[PBE+rVV10L] rock salt BaSe(001) surface [Fm-3m], 13.1 Å thin film: EA = 2.46 eV; vs experiment: BaSe (cubic, Fm-3m): electron affinity 0.95 eV (298 K)
[GGA-PBE] ZnCdPbSn2Se5 [Cm]: enthalpy of formation = -0.45 eV/atom
[MACE-MPA-0 (machine-learned potential)] AlScO3 [R3c]: enthalpy of formation = -3.39 eV/atom
[r2SCAN meta-GGA] CrPdO2 [C2/m], neutral B_{i}, supercell size: 32 atoms: electronic density of states near the Fermi level (within about 0.4 eV) = 0.251 states/eV per atom, spin polarization ratio near the Fermi energy = 1.95 %, total spin moment ms of the cell = 0.909 μB, largest local magnetic moment (spin contribution) = 2.240 μB
[r2SCAN meta-GGA] Ta3Se2S2 [Cm] (remark: doubtful: it includes the strain energy of another functional's geometry): enthalpy of formation = -0.91 eV/atom
[GGA-PBEsol] NbRe3S4Te4 [R3m], neutral S-on-Re antisite, 24-atom cell: mean outward NN displacement Δr around the defect = -0.267 Å, max. displacement of host atoms = 0.312 Å
[PET-OMAD-S (machine-learned potential)] TiMoC [P3m1]: volume per atom = 12.3 A^3/atom
[GGA-PBEsol] Ga3P2As(110) surface [Cmc2_1], 11.4 Å thin film: EA = 3.96 eV
[GGA-PBE] MgBe2Pb2S5(100) surface [C2/m], 6.4 Å thin film: mean NN distance = 2.300 Å, vertical distance between the film's topmost and bottommost nuclei = 4.973 Å, closest atom–atom distance = 2.007 Å
[GGA-PBE] SiGe [Pmm2], neutral V_{Ge} (next to 1 Ge and 3 Si), supercell size: 32 atoms: mean outward NN displacement Δr around the defect = -0.313 Å, max. displacement of host atoms = 0.468 Å
[PBE+D3(BJ)] Pt2HfSSe5 [Cm], two-dimensional crystal, 2 ML (remark: doubtful: the cells may differ in a second way, such as a distortion that only some of them made, so their differences needn't come from the stated change): EA = 4.70 eV
[PW91] Zn2SeTe(11-20) surface [R3m], 4.2 Å thin film (remark: doubtful: it includes the strain energy of another functional's geometry): specific surface energy = 0.19 J/m^2
[r2SCAN meta-GGA] NbO2(100) surface [C2/m], 18.4 Å thin film: theoretical bandgap = 0.00 eV; vs experiment: bulk NbO2 (I41/a): band gap 0.88 eV
[GGA-PBEsol] SnSi4C5 [P3m1], neutral Si vacancy (site 3 of 4), 30-atom cell, from the pure elements: E_form = 7.45 eV
[GGA-PBEsol] TiAl2 [Cmmm], (100) surface, 7.8 Å film: mean NN distance = 2.733 Å, vertical distance between the film's topmost and bottommost nuclei = 6.047 Å, closest atom–atom distance = 2.709 Å
[RPBE] Co [Fm-3m], (111) surface, 14.2 Å film: theoretical bandgap = 0.00 eV; vs experiment: bulk Co (A1, Fm-3m): band gap 0 eV (metallic, no gap)
[GGA-PBE] Ti4HfN5(001) surface [Immm], 22.9 Å thin film: mean NN distance = 2.102 Å, vertical distance between the film's topmost and bottommost nuclei = 21.37 Å, closest atom–atom distance = 2.009 Å
[B3LYP+D4] LiKSe [P4/nmm]: theoretical largest Eg near the Fermi energy = 4.102 eV, theoretical ε(lowest unoccupied) − ε(highest occupied) = 4.102 eV
[SCAN] ZrSeTe [P3m1], neutral V_{Se}, supercell size: 27 atoms: electronic density of states near the Fermi level (within about 0.4 eV) = 0.327 states/eV per atom
[r²SCAN+rVV10] Rh3Si2 [P-3m1]: electronic density of states near the Fermi level (within about 0.4 eV) = 0.219 states/eV per atom
[GGA-PBEsol] hexagonal-diamond Ge(11-20) surface [P6_3/mmc], hydrogen-terminated film, 8.0 Å thick: z_max − z_min of the non-H nuclei in the slab = 5.927 Å, d_min (non-H atoms only) = 2.437 Å
[DFT-LDA] SnPtSe4, neutral Sn vacancy in a sheet, under -2% of biaxial strain in its plane, 36-atom cell: work function = 5.27 eV
[r2SCAN meta-GGA] Al3Ir(111) surface [Pm-3m], 8.9 Å thin film (remark: doubtful: it includes the strain energy of another functional's geometry): specific surface energy = 1.02 J/m^2
[vdW-DF-C09] Sb2SeTe2 [R3m]: volume per atom = 30.6 A^3/atom; vs experiment: Sb2SeTe2 (R-3m): volume 30.32 Å³/atom (302 K, diffraction)
[SevenNet-0 (machine-learned potential)] In3PAsSb [Imm2]: lowest optical-branch frequency at the BZ center (negative for an imaginary mode) = 43.25 cm⁻¹
[DFT-LDA] spinel In2CdO4 [Fd-3m] (remark: doubtful: it includes the strain energy of another functional's geometry): enthalpy of formation = -1.69 eV/atom
[HSE06@PBE] ZnMgO2(11-20) surface [R3m], 8.1 Å thin film: EA = 3.34 eV
[r2SCAN meta-GGA] Ge3C [Cm], Sb substituting for Ge (site 1 of 12), 1 in 36: ΔE_sub = 0.77 eV
[GGA-PBE] Cr2BaAs2(101) surface [I4/mmm], 3.9 Å thin film (remark: not the ground state): theoretical bandgap = 0.00 eV; vs experiment: bulk Cr2BaAs2 (I4/mmm): band gap 0 eV (a metal, no gap)
[GGA-PBEsol] Al2NP [R3m], neutral V_{Al} (4-fold site), 28-atom supercell, -1.5% in-plane biaxial strain, (0001)-oriented in the ordered crystal's frame: max. displacement of host atoms = 0.739 Å
[GGA-PBEsol] In3Sc2YN6 [P3m1], neutral V_{In} (site 1 of 3), supercell size: 36 atoms (remark: doubtful: the moment doesn't fit the electron count, so bands are partly filled on this k-mesh): theoretical largest Eg near the Fermi energy = 1.444 eV, theoretical ε(lowest unoccupied) − ε(highest occupied) = 0.000 eV
[GGA-PBE] Au3K3Sb2 [R-3m], Cd_{Au}, 1 of 12 replaced: lattice parameter a = 6.337 Å, c = 21.91 Å, ⟨dNN⟩ (dopant site, 2-fold coordination) = 2.798 Å, relative change in mean atomic volume = 0.243 %